According to DFT-PBEsol, ZnHgS₂ (Pmn2₁) has a shear modulus (Hill average) of 23.56 GPa, a Young's modulus (Hill average) of 63.34 GPa, a Poisson's ratio (Hill average) of 0.344, a longitudinal speed of sound in a polycrystal of 3.990 km/s and a transverse speed of sound in a polycrystal of 1.945 km/s.
At the DFT-PBEsol level, YAlO3 (P21/m) shows a static dielectric constant of 9.0. As measured, YAlO3 (Pnma) has a static permittivity of 15.7 (at microwave frequency).
At the DFT-HSE06 level, Pb₂Sn₂S₂TeSe (Pm) (+2.4% uniaxial strain along [100]) shows a computed band gap of 0.94 eV.
According to DFT-r2SCAN, Al₃Ir₃Ti₂HfMg₃ (Imm2) has a static dielectric constant of 35.6.
According to r2SCAN+D3(BJ), TiZrSe₄ (P2/m) has a lattice constant a of 6.088 Å, a lattice constant b of 3.669 Å, a lattice constant c of 6.360 Å, a density of 5.317 g/cm³, a mean distance to the nearest neighbour of 2.589 Å and a mean distance from Se to its 3 nearest neighbours of 2.621 Å.
According to DFT-PBEsol, GaCuAg₄As (P4/mmm) has an elastic constant C33 of 108.1 GPa, an elastic constant C44 of 45.81 GPa, a Poisson's ratio (Hill average) of 0.402, a longitudinal speed of sound in a polycrystal of 3.820 km/s, a transverse speed of sound in a polycrystal of 1.545 km/s and an elastic Debye temperature of 202.8 K.
According to SCAN, V₄Si₃Ge (R3) has a density of states within about 0.2 eV of the Fermi level of 0.464 states/eV per atom.
According to DFT-PBEsol, Al₄ZnPdY₂ (Amm2) has an elastic Debye temperature of 420.6 K.
At the PBEsol+U level, MnLiCsTe₂ (I4̄m2) (remark: not the ground state) shows a largest spin moment on one atom of 4.579 μB.
According to GW (G0W0@HSE06), Cu₂BaSe₂ (P3̄m1) (on the lattice of SrCu2Se2) has a computed smallest direct gap of 1.773 eV. As measured, Cu2BaSe2 (Pnma) has an optical gap of 1.8 eV (roughly, at room temperature, by optical transmission and diffuse reflectance, on a polycrystal).
At the DFT-r2SCAN level, GaAlAsSb (R3m) (-3% biaxial strain in the (0001) plane) shows a volume of 24.9 Å³ per atom.
At the DFT-r2SCAN level, Sr3Sc2Au2O5Se2 (I4/mmm) shows a mean electron effective mass of 0.39 electron masses.